Pt2CoRh(11-20) surface (space group R-3m), 8.1 Å film
functional: HSE06
remark: doubtful
work function φ: 4.66 eV

low quartz (silicon(IV) oxide), (0001) face, 5.5 Å film
functional: r²SCAN+rVV10
E_vac − E_CBM: 4.41 eV
experimental value: SiO2 (amorphous): electron affinity 0.9 eV (298 K)

RuLaCs2O6 (space group I4/mmm)
functional: r2SCAN
volume per atom: 16.3 Å³ per atom

L12 Pt3Mg(111) surface, 4.5 Å film
functional: PBEsol
remark: doubtful
mean density of states in a window of roughly ±0.2 eV centred on E_F: 0.962 states/eV per atom

Sr4PbO5 (space group I4), Bi substituting for Pb, 1 in 4
functional: r²SCAN+SOC
computed maximum gap around the Fermi energy: 1.743 eV
computed gap between the highest occupied and lowest unoccupied levels: 0.000 eV

Rb2NiAs2 (space group Cmcm), (100) surface, 13.5 Å film
functional: BEEF-vdW
work function φ: 2.80 eV

RhPO5 (space group C2/c), neutral O vacancy (site 1 of 3), 28-atom cell, from the pure elements
functional: HSE06
remark: doubtful: it includes the strain energy of another functional's geometry
energy of formation: -0.26 eV

Fe (elemental iron), (0001)-oriented slab, about 8 Å thick, with In for the outermost Fe
functional: LDA
work function φ: 3.13 eV

Ta5MoC5 (space group P1)
functional: SOGGA
mean density of states in a window of roughly ±0.4 eV centred on E_F: 0.346 states/eV per atom

SnHgK2Se4 (space group I-42m), neutral Hg monovacancy, 32-atom cell, from the pure elements
functional: SCAN+rVV10
remark: doubtful: it includes the strain energy of another functional's geometry
energy of formation: 2.45 eV

AlB2NSb2 (space group Cm)
functional: MACE-MPA-0 (machine-learned potential)
volume per atom: 16.4 Å³ per atom

ReMo4S9Te (space group Cm), nanosheet, 1 layer
functional: rVV10
mean density of states in a window of roughly ±0.2 eV centred on E_F: 0.515 states/eV per atom
spin polarisation of the electronic states near the Fermi level: 1.07 %
maximum local spin moment: 0.251 μB

CaZnSn (space group Cmcm)
functional: PET-OMat-S (machine-learned potential)
volume per atom: 24.9 Å³ per atom
experimental value: CaZnSn (P63mc): volume 23.86 Å³/atom (diffraction)

TiMg (space group P4/nmm), Zn at the Mg position, 1 in 18
functional: r2SCAN
lattice parameter a: 2.871 Å
lattice parameter c: 9.324 Å
average distance from the dopant site to its 12 nearest neighbors: 3.048 Å
volume change per atom: -1.265 %

Ni2TaHf3(110) surface (space group Fmm2), 8.8 Å film
functional: HSE06
mean density of states in a window of roughly ±0.2 eV centred on E_F: 0.675 states/eV per atom

PdCr2Te6 (space group P-31m)
functional: r2SCAN
mean density of states in a window of roughly ±0.2 eV centred on E_F: 0.377 states/eV per atom
spin polarisation of the electronic states near the Fermi level: 16.23 %
maximum local spin moment: 3.069 μB

Al6Co5Ru(010) surface (space group Cmmm), 6.0 Å film
functional: SevenNet-0 (machine-learned potential)
E_surf: 2.25 J m⁻²

PdMgSrGe2(100) surface (space group I-4m2), 4.3 Å film
functional: r2SCAN
work function φ: 2.90 eV

BaB2GeO6 (space group R-3)
functional: r²SCAN+D3(BJ)
formation enthalpy: -2.60 eV atom⁻¹

Al4Cu2Ni3Pt (space group P3m1), Cd at the Al position (next to 3 Al, 2 Ni and 3 Pt), 1 in 16
functional: PBEsol
mean density of states in a window of roughly ±0.4 eV centred on E_F: 0.490 states/eV per atom

HfLi2K2Se4(010) surface (space group C2/m), 6.0 Å film
functional: r2SCAN
E_vac − E_CBM: 2.49 eV

CdZn4S5 (space group Imm2), (100) surface, 3.8 Å film
functional: LDA
computed minimum vertical band gap: 2.729 eV
experimental value: CdZn4S5 (alloy, F-43m): band gap 3.25 eV (film, 190 nm, optical absorption)

HfS3 (hafnium trisulphide) (space group P2_1/m), Ru at the S position (site 2 of 3), 16.7% Ru
functional: HSE06
remark: doubtful: the moment doesn't fit the electron count, so bands are partly filled on this k-mesh
computed gap between the highest occupied and lowest unoccupied levels: 0.000 eV
M_tot per cell: 0.833 μB
maximum local spin moment: 0.620 μB

Na3Ba3SbBi2 (space group P31m), Rb at the Ba position, 1 in 9
functional: HSE06
ΔE_sub: 2.12 eV